Calculated properties

PBEsol gives MgZrRu4 [F-43m] (+3% biaxial strain in the (001) plane, other dimensions held) (remark: without LO-TO splitting) a top optical phonon of 278 cm-1. optB88-vdW predicts that Sr₂CN₂F₂ [P3̄m1, trigonal] ([11̄00] axis strained uniaxially by -0.5%) has a computed smallest direct gap of 3.787 eV. r²SCAN predicts that ZnAgCdPt [P4mm, tetragonal] has an energy of formation of -0.2 eV/atom. GAM predicts that ScSF [P4/nmm, tetragonal] (at the lattice parameters of YSF) (remark: without LO-TO splitting) has a top optical phonon of 300 cm-1. PET-MAD-S 1.6 (machine-learned potential) gives Cd8S7O [P3m1] a bulk modulus of 65 GPa. optB86b-vdW predicts that FeVSb [P6₃/mmc, hexagonal] ([11̄00] axis strained uniaxially by -1.5%) (remark: doubtful) has a spin polarisation near the Fermi level of 9.50 % and a largest spin moment on one atom of 0.248 μB. PET-OMat-S (machine-learned potential) predicts that Pt₂B [P6₃/mmc, hexagonal] has an energy of formation of -0.2 eV/atom. HSE06 predicts that Hg₂Zn₃BeS₅Se [Cm, monoclinic] has a volume of 21 Å³/atom. rVV10 predicts that Ti₃S₂Se₄ [P3̄m1, trigonal] has an energy of formation of -1.2 eV/atom. r²SCAN predicts that HfTi₆SiC₄ [P6̄m2, hexagonal] (at the lattice parameters of Ti₆AlSiC₄) has a resistivity from phonons at 300 K (in the basal plane) of 23.95 μΩ cm, a resistivity from phonons at 300 K (along c) of 172.6 μΩ cm, an electron-phonon coupling constant λ of 0.400 and an electrons' mean free path at 300 K of 8.021 nm. HSEsol predicts that Au₂Y₂Te [P6̄m2, hexagonal] (remark: without LO-TO splitting) has a top optical phonon of 177 cm-1. r²SCAN gives c-boron monoarsenide a volume of 14 Å³/atom. In the lab, it shows a volume of 13.63 Å³/atom (diffraction). evGW@r2SCAN gives ZnCdTe₂ [Pmm2, orthorhombic] a computed smallest direct gap of 1.972 eV. HSE06+D3(BJ) predicts that VSc₃O₄Br₄ [Fmm2, orthorhombic] (pressure: 1.5 GPa) has a volume of 18 Å³/atom. PBEsol gives InTe [Fm-3m] (-3% uniaxial strain along [111], other dimensions held) (remark: without LO-TO splitting) a top optical phonon of 99 cm-1. PBEsol gives InAl₂Ca₂ [Immm, orthorhombic] a longitudinal speed of sound in a polycrystal of 4.941 km/s, a transverse speed of sound in a polycrystal of 2.813 km/s and an elastic Debye temperature of 317.3 K.